Compound  Space group  System  measured  Method  Remark  Result
NbCrGe  P-62m  -  -  r²SCAN+rVV10  -  density of states within about 0.2 eV of the Fermi level 0.539 states/eV per atom
SbInSe2Te  R3m  -  -  vdW-DF-C09  -  volume 28.1 Å³ per atom
Ga3B2P5  R3m  -  -  PET-OMAD-S (machine-learned potential)  -  formation energy -0.19 eV per atom
LaYO3  P3m1  -  -  r²SCAN+rVV10  -  formation energy -3.85 eV per atom
SnSiO4  I4_1md  +2.4% biaxial strain parallel to (001), zero out-of-plane strain  -  r2SCAN  -  mean distance to the nearest neighbour 1.820 Å; shortest distance from Sn to its first shell of neighbours 2.046 Å; longest distance from Sn to its first shell of neighbours 2.061 Å
Al4P2AsSb  Pmm2  +2% strain along [010], no Poisson relaxation  -  PBEsol  -  energy relative to the unstrained cell 3.629 meV/atom; uniaxial stress, positive in tension 2.554 GPa
In2GaAlAs4  Pmm2  -  -  PET-MAD-S 1.6+D3(BJ) (machine-learned potential)  -  formation energy -0.43 eV per atom
HfNbSi2O8  P2  -  -  SevenNet-l3i5 (machine-learned potential)  -  volume 11.1 Å³ per atom
Mo3TaCo12  R-3m  -  -  SevenNet-0 (machine-learned potential)  -  lowest optical phonon at the zone centre (negative if imaginary) 64.40 cm⁻¹
HfSi3C4  P3m1  -  -  HSE03  -  calculated band gap 1.67 eV
Tl2Cr3TaO8  R-3m  -  -  PBE+U  -  magnetic moment 0.00 μB per atom
Ba2BiSbO6  Fm-3m  -  -  PBE  -  electron effective mass 0.31 electron masses
WMo  Imma  under uniaxial strain of +2.4% in the [010] direction  -  PET-MAD-S 1.6 (machine-learned potential)  -  volume 16.0 Å³ per atom
W2MoO9  P-3m1  -  -  SevenNet-l3i5 (machine-learned potential)  -  shear modulus (Hill average) 111.4 GPa; Young's modulus (Hill average) 284.4 GPa; elastic constant C11 357.7 GPa; elastic constant C12 107.1 GPa; elastic constant C13 173.7 GPa; elastic constant C33 289.9 GPa
Hf3S4Se2  -  freestanding sheet  -  PBE  -  hole mass (harmonic mean over directions) 0.219 m_e
Sn2GeC  P3m1  -  -  PBEsol  -  density of states within about 0.2 eV of the Fermi level 0.220 states/eV per atom
10H-SiC  P3m1  under uniaxial strain of +2% in the [1-100] direction  unstrained SiC (P3m1): volume = 10.34 Å³/atom (diffraction)  Tersoff (force field)  -  volume 9.9 Å³ per atom
SnZrS4  P-3m1  -  -  PBE+D3(BJ)  without LO-TO splitting  highest zone-center phonon 354 cm⁻¹
In  I41/amd  -  In (I4/mmm): volume = 26.14 Å³/atom (diffraction)  PBEsol  doubtful  volume 26.6 Å³ per atom
Al4PAs3  Pmm2  biaxial ε∥ = +3%, (001) plane  -  HSE06@PBE  -  calculated band gap 1.79 eV
PbCdSeTe  Amm2  P = 2 GPa  -  PBE  -  density of states within about 0.2 eV of the Fermi level 0.120 states/eV per atom
SnO2  P63mc  -  SnO2 (rutile, P42/mnm): highest zone-centre phonon = 776 cm⁻¹ (B2g Raman)  PBE+D3(BJ)  without LO-TO splitting  highest zone-center phonon 538 cm⁻¹
KLaTiNbO6  F-43m  P = 2.5 GPa  -  PBEsol  -  volume 12.1 Å³ per atom
CaBi2Pb  P4/mmm  -  -  BLYP  -  density of states within about 0.2 eV of the Fermi level 0.607 states/eV per atom; elastic constant C11 39.93 GPa; elastic constant C12 32.25 GPa; elastic constant C13 30.06 GPa; elastic constant C33 48.79 GPa; elastic constant C44 9.96 GPa